Computed values

- CrTaHf in No. 74: GGA-PBEsol volume 16.7 Å³ per atom
- PdNiSb in F-43m: GGA-PBEsol volume 16.8 Å³ per atom
- PbSnAl2Ti12 in No. 156: GGA-PBEsol volume 16.9 Å³ per atom
- A15 PtTi3: MACE-MPA-0 (machine-learned potential) volume 15.9 Å³ per atom [experiment: volume = 15.91 Å³/atom (diffraction)]
- B2 YZn in Pm-3m: LDA volume 20.7 Å³ per atom [experiment: volume = 22.90 Å³/atom (diffraction)]
- Cu4Rh3 in No. 139: r²SCAN volume 12.5 Å³ per atom
- GaIrSrBa in No. 8: SG4 volume 33.7 Å³ per atom
- CaZrN2 in Imma: HSE03+SOC volume 13.0 Å³ per atom
- Bi2AgSbTe4 in No. 139: r2SCAN+D3(BJ)-ATM volume 30.8 Å³ per atom
- Cd2TaNbO7 in Cm: r²SCAN volume 15.5 Å³ per atom
- Nb8Ir in I4/mmm: r2SCAN+SOC volume 17.5 Å³ per atom
- CuYSTe in No. 14: r²SCAN volume 21.7 Å³ per atom
- InGaAl3As5 in Cm: PET-OMAD-S (machine-learned potential) volume 23.8 Å³ per atom
- GaTi2Si3 in No. 38: GGA-PBEsol volume 14.4 Å³ per atom
- Al3AgY3Ge2 in No. 189: PET-OMat-S (machine-learned potential) volume 20.5 Å³ per atom
- Ba2Se3 in No. 2: r²SCAN volume 34.3 Å³ per atom